Compound & Space group & System & Method & Remark & Result & experiment \\
\hline
CdBeGe2N4 & I-4 & (121) surface & r2SCAN meta-GGA & may be polar & surface energy 1.8 J/m² & - \\
barium yttrium oxide & Pnma & - & HSE06 hybrid DFT & - & birefringence at 193 nm on HSE06's bands 0.026; refractive index at 193 nm on HSE06's bands 2.50 & - \\
HfIrAl5 (100) surface & P4/mmm & - & r2SCAN meta-GGA & - & surface energy 1.6 J/m² & - \\
barium platinate & Pm-3m & - & r2SCAN meta-GGA & - & bulk modulus 163 GPa & - \\
Ag2GaCrO4 & P2/m & - & r²SCAN+U & - & shear modulus 49 GPa; Young's modulus 132 GPa & - \\
AgCuZnSnTe4 & I-4 & element: Cu & r²SCAN, harmonic & - & root-mean-square displacement of Cu along one axis at 298 K by r2SCAN 0.1403 Å & - \\
LaBi3Te6 & R3m & - & r²SCAN+rVV10 & - & formation energy -0.6 eV per atom & - \\
PdSeO4 & C2/c & - & HSE06 hybrid DFT & - & computed least direct gap 3.46 eV & - \\
Ta2Ge & Pnma & - & r2SCAN meta-GGA & - & magnetic moment 0.0 μB per atom & - \\
AgMg2GaSe4 & I-42m & temperature: 300, mass of: Se, mass: 32.1 & Boltzmann equation in r²SCAN, with Se's mass set to 32.1 & - & mean lattice thermal conductivity at 300 K by the Boltzmann equation in r2SCAN, with one element's mass changed 2.99 W/(m K); lattice thermal conductivity in its best direction at 300 K by the Boltzmann equation in r2SCAN, with one element's mass changed 3.13 W/(m K); lattice thermal conductivity in its worst direction at 300 K by the Boltzmann equation in r2SCAN, with one element's mass changed 2.70 W/(m K); ratio of the best direction's lattice thermal conductivity to the worst's at 300 K by the Boltzmann equation in r2SCAN, with one element's mass changed 1.16; mean lattice thermal conductivity with one isotope of each element at 300 K by the Boltzmann equation in r2SCAN, with one element's mass changed 3.03 W/(m K); mean width of the phonons, as a share of their frequency, at 300 K by the Boltzmann equation in r2SCAN, with one element's mass changed 2.16 % & - \\
ScIn3S6 & I41/amd & - & r2SCAN meta-GGA & - & electronic permittivity 6.43; lowest optical vibration 40 cm⁻¹; highest vibration at Γ, with the longitudinal shift 373 cm⁻¹; largest principal refractive index 2.54; mean Born charge of In 3.39 e & - \\
Pd2InTe & P-6m2 & - & r2SCAN meta-GGA & - & volume 21 Å³ per atom & - \\
Sr2NiMoO6 & I4/m & - & r²SCAN+DMFT at 600 K with no U on the anions & - & absorption coefficient at 633 nm by DMFT 0.0 per μm & - \\
calcium ferrite-type strontium indate & - & - & Boltzmann equation in r²SCAN & - & share of the lattice thermal conductivity that is tunnelling between modes at 300 K by the Boltzmann equation in r2SCAN 6.04 %; ratio of the best direction's lattice thermal conductivity to the worst's at 300 K by the Boltzmann equation in r2SCAN 2.03; lattice thermal conductivity in its worst direction at 300 K by the Boltzmann equation in r2SCAN 5.18 W/(m K); mean width of the phonons, as a share of their frequency, at 300 K by the Boltzmann equation in r2SCAN 2.04 %; mean lattice thermal conductivity in r2SCAN at 300 K 7.11 W/(m K) & - \\
Er2NiS & R-3m & - & r2SCAN meta-GGA & - & density 8.54 g/cm³; energy above competing phases 117 meV/atom; states at Fermi level 0.61 per eV per atom & - \\
ScNiSn & Pnma & - & r2SCAN meta-GGA & - & width of the hyperbolic range of photon energy 0.00 eV; chroma C* 2; lightness L* 74; redness a* -1; yellowness b* 2; least plasma energy over polarisations 3.12 eV & - \\
CuMn3Cl8 & C2/m & - & r²SCAN+rVV10 & - & density 3.25 g/cm³; energy above competing phases 20 meV/atom; cohesive energy 3.50 eV/atom & - \\
LiMnTiO4 (111) surface & C2/c & - & r2SCAN meta-GGA & - & surface energy 1.0 J/m² & - \\
ThHf2Co9 & R-3m & - & r2SCAN meta-GGA & - & formation energy -0.2 eV per atom & - \\
silver orthosilicate & P4_2/n & - & r2SCAN meta-GGA & - & bulk modulus 72 GPa & - \\
eta2-CuAl & - & - & DFT (PBEsol) & - & resistivity at 300 K of a square wire 8 nm wide 17.0 μΩ cm & - \\
Sc2IrCd & P4/mmm & - & r2SCAN meta-GGA & - & density 8.56 g/cm³; energy above competing phases -2 meV/atom; cohesive energy 4.79 eV/atom; states at Fermi level 0.51 per eV per atom & - \\
Sc10As3Te3 & P-62m & - & r2SCAN meta-GGA & - & shear modulus 46 GPa; Young's modulus 118 GPa & - \\
calcite-type vanadium borate & - & - & r²SCAN+U+rVV10 & - & largest atomic moment 1.60 μB; magnetisation 0.52 T; lead of parallel spins over the best other order 7 meV per magnetic atom & net moment 0.362 μB/atom (from static magnetisation) \\